Simulation summary

| Crystal | Space group | System | Theory | Remark | Result | experiment |
|---|---|---|---|---|---|---|
| orthorhombic zinc(II) chloride(100) surface | - | 9.6 Å slab | DFT-PBEsol | - | specific surface energy 0.29 J m-2 | - |
| Ge2C3 | R3m | sheet, 1 layer | rev-vdW-DF2 | - | average nearest-neighbor distance 1.806 Å; thickness between the outermost atoms 12.12 Å; a 2.910 Å | - |
| Pt5S2Se8 | P-3m1 | neutral Se-on-S antisite, 45-atom cell | PBE+D3(BJ) | - | density of electronic states g(E) within roughly 0.4 eV on either side of the Fermi level 0.253 states/eV per atom | - |
| stishovite (silicon(IV) oxide) | P42/mnm, tetragonal | (110) face, 14.8 Å slab | PET-OMat-S+D3(BJ) (machine-learned potential) | - | specific surface energy 1.59 J m-2 | SiO2 (amorphous): mean surface energy 0.26 J/m² (296 K, total surface energy, anhydrous, heat of solution) |
| In2Ga2AlP5 | R3m | - | DFT (LDA) | doubtful: it includes the strain energy of another functional's geometry | formation enthalpy -0.33 eV atom⁻¹ | - |
| Na2TaNbO6 | Fm-3m, cubic | - | HSE06@PBE | - | calculated bandgap 3.80 eV | - |
| B1 titanium(IV) carbide(001) surface | - | 8.6 Å slab | DFT-PBEsol | - | average nearest-neighbor distance 2.104 Å; extent of the slab's atomic coordinates along the surface normal 6.519 Å; closest atom–atom distance 2.069 Å | - |
| Cr3B4(100) surface | Immm, orthorhombic | 5.8 Å slab | MACE-MPA-0 (machine-learned potential) | - | specific surface energy 3.45 J m-2 | - |
| scheelite hafnium germanate | - | neutral V(Ge), 24-atom cell, chemical potentials of the pure elements | DFT-PBEsol | doubtful: it includes the strain energy of another functional's geometry | formation enthalpy 10.68 eV | - |
| WSSe | R3m | - | PBE+D3(BJ) | - | calculated smallest direct gap 1.793 eV | WSSe (alloy, P63/mmc): optical gap 1.77 eV (1 layer, micro-photoluminescence peak) |
| Ti3IrSi4 | Pm, monoclinic | Bi(Si) (site 4 of 4), x_Bi = 25% | DFT-PBE | - | density of electronic states g(E) within roughly 0.4 eV on either side of the Fermi level 0.628 states/eV per atom | - |
| NbC (columbium carbide) | I4/mmm, tetragonal | biaxially strained by +0.75% in the (001) plane | DFT (LDA) | - | density of electronic states g(E) within roughly 0.4 eV on either side of the Fermi level 0.379 states/eV per atom | - |
| HfVPt5NiSi8 | Pm | - | DFT-PBEsol | - | formation enthalpy -0.60 eV atom⁻¹ | - |
| Na6MgO4 | P63mc, hexagonal | - | DFT (r2SCAN) | - | calculated maximum gap around the Fermi energy 2.656 eV; calculated ε(lowest unoccupied) − ε(highest occupied) 2.656 eV | - |
| PdNiSi2 | Pmc21, orthorhombic | - | DFT-PBEsol | - | density of electronic states g(E) within roughly 0.2 eV on either side of the Fermi level 0.245 states/eV per atom | - |
| beta-trisilicon tetranitride | - | neutral V(Si), supercell of 28 atoms | DFT-PBEsol | doubtful: the moment doesn't fit the electron count, so bands are partly filled on this k-mesh | calculated maximum gap around the Fermi energy 3.438 eV; calculated ε(lowest unoccupied) − ε(highest occupied) 0.000 eV | undoped Si3N4 (Fd-3m): band gap 5.05 eV |
| IrAsI | P3m1, trigonal | sheet, 1 ML | optB88-vdW | - | density of electronic states g(E) within roughly 0.2 eV on either side of the Fermi level 0.898 states/eV per atom | - |
| ordered GaSe0.5S0.5 | R3m, rhombohedral | sheet, N = 4 layers | HSE06@PBE | doubtful | ionization potential (IP) 6.27 eV | - |
| rock-salt cadmium(II) selenide | - | - | DFT-PBEsol | - | volume 22.4 Å³ per atom | CdSe (P63mc): volume 28.05 Å³/atom (diffraction) |
| YSc3AlN5 | Cm, monoclinic | - | DFT (r2SCAN) | - | a 10.59 Å; unit-cell parameter b 3.197 Å; c-axis lattice parameter 7.841 Å | - |
| BiSbS2I2 | Pmn21, orthorhombic | sheet, N = 2 layers | PBE+D3 | - | cleavage energy Ecl 0.41 J m-2 | - |
| SnSb2Te4 | R-3m, rhombohedral | - | hybrid DFT (HSE06) | - | calculated bandgap 0.47 eV | - |
| rutile (titanium(IV) oxide) | - | P(O), 1/16 substitution | DFT-PBEsol | - | energy of substitution 6.99 eV | - |
| Pb3ZrTi2O9 | Pm | neutral Zr-on-Ti antisite (5-fold site), 30-atom cell | DFT (LDA) | - | calculated maximum gap around the Fermi energy 2.229 eV; calculated ε(lowest unoccupied) − ε(highest occupied) 2.229 eV | - |
| ScGaAlN3(11-20) surface | P3m1, trigonal | 4.6 Å slab | DFT-PBEsol | - | calculated smallest direct gap 0.423 eV | - |
| In6Ga4Al2As9N3 | P3m1 | - | PET-MAD-S 1.6 (machine-learned potential) | doubtful: the cell and its end members may not have kept one structure | mixing enthalpy with respect to P3m1 In3Ga2AlAs6 and P3m1 In3Ga2AlN6 222.3 meV atom⁻¹ | - |
| ordered Hf0.5Zr0.5N(110) surface | P4/mmm, tetragonal | 6.8 Å slab | DFT-PBE | - | specific surface energy 1.39 J m-2 | - |
| Mo3ReS5Te3 | Pm, monoclinic | - | rev-vdW-DF2 | - | theoretical density 6.831 g cm⁻³; average nearest-neighbor distance 2.489 Å; a 5.700 Å; unit-cell parameter b 3.323 Å; c-axis lattice parameter 13.05 Å; interaxial angle β in the conventional cell 90.13 ° | - |
| SnGeSSe3 | P3m1, trigonal | neutral V(Se) (site 3 of 3), 24-atom cell, chemical potentials of the pure elements | DFT (r2SCAN) | doubtful: it includes the strain energy of another functional's geometry | formation enthalpy 0.85 eV | - |
| δ-AuSn | P63/mmc, hexagonal | Al(Sn), x_Al = 12.5% | DFT-PBEsol | - | a 4.288 Å; c-axis lattice parameter 5.536 Å; doped-site bond distance d_avg, averaged over the 6 nearest neighbours 2.684 Å; ΔV_atom/V_atom -2.457 % | - |
| LuAl3 | P63/mmc, hexagonal | Cd(Al), 1/18 substitution | rev-vdW-DF2 | - | density of electronic states g(E) within roughly 0.4 eV on either side of the Fermi level 0.369 states/eV per atom | - |
| SrFCl(11-20) surface | P63/mmc, hexagonal | 6.2 Å slab | DFT-PBEsol | - | average nearest-neighbor distance 2.511 Å; extent of the slab's atomic coordinates along the surface normal 4.264 Å; closest atom–atom distance 2.249 Å | - |